Computed values

When CdHg2Se2Te [Cmc21] is calculated with r²SCAN, the volume per atom is 31.3 Å^3/atom. When Zn2Ge2SbP3 [C2] is calculated with PBEsol, the volume per atom is 21.5 Å^3/atom. When As4Ca3In2 [C2/m] is calculated with r²SCAN, the volume per atom is 28.1 Å^3/atom. When BFe6Ga2 [P-62m] is calculated with PBEsol, the volume per atom is 11.0 Å^3/atom. We ran r²SCAN on Cl5CsFTcTl [Imm2] and found that its volume per atom is 27.3 Å^3/atom. When MgMnO6Sc2 [R-3] is calculated with r²SCAN, the volume per atom is 10.5 Å^3/atom. When Al12CuNi [R-3] is calculated with PET-OMat-S (machine-learned potential), the volume per atom is 15.4 Å^3/atom. When AgAuLa4Si4 [Cm] is calculated with PBEsol, the volume per atom is 23.3 Å^3/atom. We ran r²SCAN on Cr2N5Ti3 [Immm] and found that its volume per atom is 9.3 Å^3/atom. We ran CHGNet 0.3.0 (machine-learned potential) on CsCuF3 [P4/mbm] and found that its volume per atom is 17.8 Å^3/atom. When Ta4Pt4SiGe3 [Cm] is calculated with PBEsol, the volume per atom is 15.7 Å^3/atom. We ran PBEsol on Ag2HgGeS2Se2 [Fmm2] and found that its volume per atom is 24.1 Å^3/atom. When Pd7PtSn [Fmm2] is calculated with r²SCAN, the volume per atom is 15.5 Å^3/atom. When Nb8Ir [I4/mmm] is calculated with r²SCAN, the volume per atom is 17.5 Å^3/atom. When MgO6Si2Sn [C2/c] is calculated with r²SCAN, the volume per atom is 13.2 Å^3/atom. We ran SevenNet-0 (machine-learned potential) on Mg2Zn2CdO5 [Imm2] and found that its volume per atom is 13.2 Å^3/atom. When Pd3Sb2 [Ibam] is calculated with PBEsol, the volume per atom is 18.6 Å^3/atom. In experiments on BaNiO3 (P63mc), the volume is 13.20 Å³/atom (diffraction). When barium nickel trioxide [P63mc] is calculated with r²SCAN (remark: doubtful), the volume per atom is 13.2 Å^3/atom. When GeO4Ti [C2/m] is calculated with HSE06, the volume per atom is 10.8 Å^3/atom. When V2CoNi2Si4 [P3m1] is calculated with MACE-MPA-0 (machine-learned potential), the volume per atom is 13.7 Å^3/atom. When Mg3Y2Lu2Co2 [P2/m] is calculated with HSE06, the volume per atom is 23.4 Å^3/atom. We ran r2SCAN+D3(BJ) on O2SSc6Zr3 [C2/m] and found that its volume per atom is 18.7 Å^3/atom. We ran PBEsol on Cu4Zn3 [C2/m] and found that its volume per atom is 12.2 Å^3/atom. When GaHg3I3In2Te3 [P31m] is calculated with HSE06+D3(BJ), the volume per atom is 33.7 Å^3/atom. When RuTa5W4 [P4/mmm] is calculated with r²SCAN, the volume per atom is 16.6 Å^3/atom. We ran PBEsol on AlBaPd2 [Pmmn] and found that its volume per atom is 23.3 Å^3/atom. When As5B4In2Sb [Cm] is calculated with PBEsol, the volume per atom is 18.6 Å^3/atom. We ran LDA on CaO3Pd [P6322] and found that its volume per atom is 13.0 Å^3/atom. We ran LDA+SOC on Mg4Pt2Ag [R-3m] and found that its volume per atom is 17.2 Å^3/atom. When AlInMgTe4 [Ama2] is calculated with PBEsol, the volume per atom is 33.1 Å^3/atom. Experimentally, TaRh3 (Pm-3m) has a volume of 14.38 Å³/atom (diffraction). We ran r2SCAN+SOC on TaRh3 [P63/mmc] and found that its volume per atom is 14.4 Å^3/atom. We ran HSE06 on NaAgZnSnS4 [I-4] and found that its volume per atom is 24.0 Å^3/atom.